{"compound": "huanzalaite (MgWO4)", "method": "strained cells' levels (r²SCAN, without spin-orbit coupling)", "electron deformation potential [eV]": 0.8}
{"compound": "spinel CoFe2O4", "method": "Boltzmann equation in r²SCAN+U", "remark": "without scattering by spins", "lattice thermal conductivity anisotropy κ_max/κ_min at 300 K (r2SCAN+U, BTE)": 1.00, "r2SCAN+U BTE phonon thermal conductivity κ_ph in the direction of poorest heat conduction at 300 K [W/(m K)]": 22.41, "average κ_lat (r2SCAN+U, 300 K) [W/(m K)]": 22.41, "experiment": "thermal conductivity 6.28 W/(m K) (inverse spinel, 298 K, approximate value)"}
{"compound": "CaIn7", "space_group": "#225", "method": "r²SCAN+rVV10", "shear modulus [GPa]": 14, "Young's modulus [GPa]": 38}
{"compound": "Ba3In2O5F2", "space_group": "#139", "method": "Meep, on r²SCAN with the gap of HSE06", "flat-lens zone efficiency η under 532 nm illumination [%]": 20.4}
{"compound": "CdIn5S8", "space_group": "#216", "method": "r2SCAN", "calculated bandgap [eV]": 0.00}
{"compound": "Sr8AgN4", "space_group": "R-3m", "method": "isotropic Eliashberg theory in r²SCAN", "superconducting critical temperature T_c from the isotropic Eliashberg equations [K]": 0.0}
{"compound": "NaPd2AuSi2", "space_group": "#74", "system": "(101) facet", "method": "r2SCAN", "E_vac − E_F [eV]": 4.50}
{"compound": "SrPt6P2", "space_group": "#205", "method": "r²SCAN, for the best-conducting or the mean polarisation", "remark": "above a zero of ε1 at 0.17 eV that is too damped to count", "energy of the lowest-lying plasmon mode for the most conducting or the mean polarization [eV]": 23.30}
{"compound": "Fe6Co", "space_group": "#166", "method": "r²SCAN, from the optical spectrum", "Drude plasma energy ħω_p [eV]": 5.85}
{"compound": "Tb3Ni2Ga9", "space_group": "Immm", "method": "r2SCAN", "average volume per atom [A^3/atom]": 17.4}
{"compound": "SrAl3", "space_group": "P63/mmc", "method": "r2SCAN", "net spin moment [μB/atom]": 0.00}
{"compound": "W2Ir2PtB5", "space_group": "#44", "method": "r²SCAN, intrinsic part, bands filled at 300 K", "r2SCAN spin Hall conductivity with spin polarization parallel to the spin current [ħ/e S/cm]": 298, "spin Hall conductivity (r2SCAN) [ħ/e S/cm]": -242}
{"compound": "CeGa2", "space_group": "#191", "system": "(11-22) facet", "method": "r2SCAN", "E_vac − E_F [eV]": 3.57}
{"compound": "Pb5Zr3Ti2O15", "space_group": "#8", "system": "(40-1) facet", "method": "r2SCAN", "remark": "perhaps lowered by a distortion", "surface formation energy [J m-2]": 1.71}
{"compound": "ordered Ga1.5Al0.5O3", "space_group": "#148", "method": "r²SCANh", "calculated E_g^dir [eV]": 5.39, "theoretical density [g/cc]": 5.95, "formation energy ΔE_cp relative to the most competing phases [meV per atom]": 22, "experiment": "Ga1.5Al0.5O3 (alloy, monoclinic beta, C2/m): band gap 5.15 eV (film, XPS energy loss onset)"}
{"compound": "beta′-MoO3", "system": "(010) facet", "method": "r2SCAN", "surface formation energy [J m-2]": 0.29}
{"compound": "SmCrS3", "space_group": "#62", "method": "r²SCAN+rVV10", "remark": "4f moments left out", "net spin moment [μB/atom]": 0.00}
{"compound": "TaNi2", "space_group": "I4/mmm", "method": "r²SCAN, for the best-conducting or the mean polarisation", "photon energy at which the imaginary part of the interband dielectric function reaches 1 (highest-conductivity polarization or polarization average) [eV]": 0.36}
{"compound": "Ag2W2O7", "space_group": "P-1", "method": "r2SCAN", "lattice thermal conductivity along the most conductive direction at 300 K (BTE, r2SCAN) [W/(m K)]": 1.50}
{"compound": "Dy3GaO6", "space_group": "Cmc21", "method": "r²SCAN0", "theoretical density [g/cc]": 8.33, "formation energy ΔE_cp relative to the most competing phases [meV per atom]": -1}
{"compound": "B2 GdRh", "method": "r2SCAN", "net spin moment [μB/atom]": 3.48, "experiment": "GdRh (phase not stated): saturation moment per atom 3.3 μB (4.2 K)"}
{"compound": "ScNi4P2", "space_group": "#136", "method": "r2SCAN", "phonon-limited electrical resistivity at 300 K in the lowest-resistivity direction [μΩ-cm]": 32.91}
{"compound": "Lu2CoGe6", "space_group": "C2/m", "method": "r2SCAN", "theoretical density [g/cc]": 8.58, "formation energy ΔE_cp relative to the most competing phases [meV per atom]": -11, "E_coh [eV/atom]": 4.54, "density of states at the Fermi level [per eV per atom]": 0.30}
{"compound": "SrMn2O(PO4)2", "space_group": "#5", "method": "r²SCAN+U", "average volume per atom [A^3/atom]": 12.6}
{"compound": "BiTiRuO6", "space_group": "#149", "method": "HSE06", "calculated E_g^dir [eV]": 1.67}
{"compound": "Zr2TaC2", "space_group": "#15", "system": "(010) facet", "method": "r2SCAN", "E_vac − E_F [eV]": 2.64}
{"compound": "Ta3Si4", "space_group": "#139", "method": "r2SCAN", "net spin moment [μB/atom]": 0.00}
{"compound": "LaSeF", "space_group": "P63/mmc", "method": "HSE06", "calculated E_g^dir [eV]": 2.63, "experiment": "band gap 2.81 eV (powder, diffuse reflectance)"}
{"compound": "Co3(C2O4)(SeO3)2", "space_group": "#12", "method": "HSE06", "calculated E_g^dir [eV]": 3.38}
{"compound": "CaCu2O4", "space_group": "I41/a", "method": "r²SCAN+U+rVV10", "average volume per atom [A^3/atom]": 10.8}
{"compound": "Y6MoO12", "space_group": "#148", "method": "HSE06", "calculated E_g^dir [eV]": 3.91, "calculated energy gap including spin-orbit interaction [eV]": 3.83, "theoretical density [g/cc]": 5.36, "formation energy ΔE_cp relative to the most competing phases [meV per atom]": 5}
{"compound": "ScTe2", "space_group": "C2/m", "method": "r2SCAN", "remark": "without scattering by electrons", "lattice thermal conductivity κ_a at 300 K from r2SCAN BTE calculations [W/(m K)]": 2.06, "lattice thermal conductivity along the b axis at 300 K (BTE, r2SCAN) [W/(m K)]": 5.84, "c-axis κ_lat at 300 K from first-principles Boltzmann transport (r²SCAN) [W/(m K)]": 4.93, "isotope-pure κ_ph at T = 300 K, averaged over directions (BTE, r2SCAN) [W/(m K)]": 4.38, "lattice thermal conductivity along the most conductive direction at 300 K (BTE, r2SCAN) [W/(m K)]": 5.84}